Simulation summary

[DFT (r2SCAN)] Cu3Mn3SiAs2 (P-62m): formation energy per atom = -0.19 eV/atom
[r²SCAN+rVV10] TiTaTe4 (P63/mmc): formation energy per atom = -0.61 eV/atom
[DFT (r2SCAN)] cubic Ca2Si: formation energy per atom = -0.55 eV/atom; vs expt.: Ca2Si (Pnma): formation enthalpy = -168 kJ/mol (powder, 298 K, Knudsen effusion mass spectrometry and microbalance)
[r²SCAN+U+rVV10] Ti2ZrCl6 (C2/m): formation energy per atom = -1.77 eV/atom